MgLi4P2 [Cmmm, orthorhombic] | vdW-DF3-opt1 | near-Fermi-level density of states (DOS, window half-width ≈ 0.2 eV): 0.237 states/eV per atom
Hf6CoGa2 [P-62m, hexagonal], P = 8 GPa | DFT (LDA) | near-Fermi-level density of states (DOS, window half-width ≈ 0.2 eV): 1.013 states/eV per atom
elemental gallium [R-3m, rhombohedral], (0001)-plane biaxial strain: -0.75% | DFT (r2SCAN) | calculated band gap Eg: 0.00 eV [experimental value: unstrained Ga (Cmce): band gap 0 eV (a metal, no gap)]
Ti3Ag3Au [Cmmm, orthorhombic] | DFT-PBEsol | near-Fermi-level density of states (DOS, window half-width ≈ 0.4 eV): 0.635 states/eV per atom | spin polarisation of the electronic states near the Fermi level: 7.87 % | maximum atom-resolved spin moment: 0.478 μ_B | E_rel (reference: Cmcm ordering, 56% unlike pairs): -4.196 meV/atom
Mg2RhAl [P63/mmc, hexagonal] | hybrid DFT (HSE06) | ΔEf: -0.58 eV atom⁻¹
Ti3MoIr4 [R-3m] | TM (remark: doubtful: it includes the strain energy of another functional's geometry) | ΔEf: -0.56 eV atom⁻¹
Cu2Ni3Sn2 [C2/m], at 6 GPa | DFT (r2SCAN) | near-Fermi-level density of states (DOS, window half-width ≈ 0.2 eV): 0.527 states/eV per atom
Cd4GeSiO8 [P2/m, monoclinic] | DFT-PBEsol | volume per atom: 11.2 Å³/atom
Mg2GeSe4 [Fd-3m, cubic] | hybrid DFT (HSE06) | calculated minimum vertical band gap: 0.186 eV [experimental value: Mg2GeSe4 (orthorhombic, Pnma): band gap 2.02 eV (single crystal)]
Pd4NiCuGa2 [P4/mmm, tetragonal] | PET-OMat-S (machine-learned potential) (remark: without LO-TO splitting) | highest-frequency Γ mode without LO–TO splitting: 223 cm^-1
FePt5Zn4 [P4/mmm, tetragonal] | r2SCAN+rVV10 | volume per atom: 13.9 Å³/atom
C20H18 [C2, monoclinic], P = 4.5 GPa | PET-MAD-S 1.6+D3(BJ) (machine-learned potential) | volume per atom: 7.1 Å³/atom [experimental value: C20H18 (C2) at ambient pressure: volume 9.16 Å³/atom (130 K, diffraction)]
B2 WMo, (001)-plane biaxial strain: +1% | optB88-vdW (remark: without LO-TO splitting) | highest-frequency Γ mode without LO–TO splitting: 168 cm^-1
Sr2Cu2Al [R-3m, rhombohedral], (0001)-plane biaxial strain: +1.2% | DFT (r2SCAN) | lattice parameter along the a axis: 4.319 Å | lattice parameter c: 27.82 Å | D_calc: 3.649 g/cm^3 | average distance from each atom to its closest neighbor: 2.695 Å | minimum distance from Cu to its nearest neighbors: 2.525 Å | longest Cu–X distance (X = first-shell neighbor): 2.615 Å
TiRhCu2 [I4/mmm, tetragonal], under uniaxial strain of -1.5% in the [100] direction | MACE-MPA-0 (machine-learned potential) | energy difference ΔE with respect to the unstrained lattice: 0.756 meV/atom | σ (uniaxial, tension positive): -1.176 GPa
YScAl4N6 [Pm, monoclinic] | DFT (LDA) | calculated minimum vertical band gap: 1.200 eV
Ga7P2As4Sb [R3m, rhombohedral] | hybrid DFT (HSE06) | volume per atom: 23.0 Å³/atom
Ba3SrTa4Ir4 [I4mm] | PET-MAD-S 1.6 (machine-learned potential) | ΔEf: -0.42 eV atom⁻¹
Ga4Al2AsSb5 [C2] | MACE-MPA-0 (machine-learned potential) | K0: 51 GPa
LiNbN2 [R-3m, rhombohedral] | DFT (r2SCAN) | volume per atom: 12.5 Å³/atom
C2N2Te3 [Pnma], +2.4% biaxial strain in the (100) plane | HSE06+D3(BJ) | calculated band gap Eg: 2.37 eV
Sc5PSe4 [I4/m, tetragonal], under uniaxial strain of +1.6% in the [100] direction | DFT (r2SCAN) | lattice parameter c: 5.417 Å | D_calc: 4.647 g/cm^3 | average distance from each atom to its closest neighbor: 2.620 Å | minimum distance from Sc to its nearest neighbors: 2.523 Å | longest Sc–X distance (X = first-shell neighbor): 2.963 Å | mean transverse normal strain: -0.316 %
Ga2Mg5Bi [I4/mmm], +1.6% biaxial strain in the (001) plane, other dimensions held | DFT (LDA) | calculated band gap Eg: 0.00 eV
SrMgO4 [C2, monoclinic], (100)-plane biaxial strain: +1% | DFT (r2SCAN) | effective mass of electrons: 1.47 m_0